{"formula": "rhombohedral FeLaO₃", "xc": "r²SCAN", "formation energy [eV atom⁻¹]": -2.8, "observed": "FeLaO3 (Pnma): formation enthalpy -1374 kJ/mol (298 K)"}